compound; symmetry; case; expt.; method; remark; theoretical electronic band gap [eV]
PtMo3Nb2Ta2; Pmmm, orthorhombic; -; -; HSEsol; -; 0.00
rock-salt InP; Fm-3m, cubic; -; InP (F-43m): band gap = 1.41 eV (direct); M06-SX; -; 0.00
L12 Rh3Sc; -; -; -; DFT-PBEsol; -; 0.00
In2Sb2S3Se3; R3m, rhombohedral; +1% (0001) biaxial strain; -; DSH; -; 1.26
Ga2Ti2La; I4/mmm, tetragonal; cell parameters taken from LaSc2Ga2; -; HSEsol; -; 0.00
BiIn4P3; P-43m, cubic; -; -; DFT-PBEsol; -; 0.00
CuBiO2; P63/mmc, hexagonal; cell parameters taken from YCuO2; -; LAK; -; 0.74
WMnO4; P-1, triclinic; -; -; DFT-HSE06; not the ground state; 3.07
Sc2S3; R-3; at 1 GPa; Sc2S3 (Fddd) at ambient pressure: band gap = 2.8 eV; DD-RSH-CAM; -; 2.80
WLu6O12; R-3, rhombohedral; -; -; DFT-HSE06; -; 4.34
Hg4SSeTe2; R3m, rhombohedral; -; -; AM05; -; 0.00
RbIO3; Pmn21; -; RbIO3 (R3m): band gap = 4.0 eV (powder); DFT-HSE06; -; 3.85
SnIn5; Cmmm, orthorhombic; -; -; DFT (LDA); -; 0.00
Zn3CdMg2O6; P3m1, trigonal; +0.8% (10-10) biaxial strain; -; DD-r2SCANH; -; 3.90
NiAlF6; R-3, rhombohedral; -; -; DFT-HSE06; -; 3.38
Li2CrInO4; C2/m; -; -; r2SCAN0; -; 5.65
fergusonite LaNbO4; C2/c; -; optical gap = 4.35 eV (from a fit that allows for excitons, at an unstated temperature, by diffuse reflectance, on a powder); DFT (LDA); -; 3.58
In4BaGe2Si; P4/mmm, tetragonal; -; -; HSE03; -; 0.00
GaCuBr4; I-4, tetragonal; cell parameters taken from CuAlBr4; -; MS-PBEl; -; 2.08
ordered Sc2In0.5Al0.5; Amm2, orthorhombic; -; -; DFT-HSE06; -; 0.00
K3FrF4; Cmmm, orthorhombic; -; -; DFT-HSE06; -; 6.97
InGaAsSb; Pmm2; -4.5% uniaxial strain along [100], other dimensions held; -; DFT-HSE06; -; 0.23
InAl3Zn2O8; R-3m, rhombohedral; -; -; r2SCAN+D4; -; 3.52
Fe2Pb2OS2F2; I4/mmm, tetragonal; -2% (001) biaxial strain; -; DFT-HSE06; doubtful; 1.47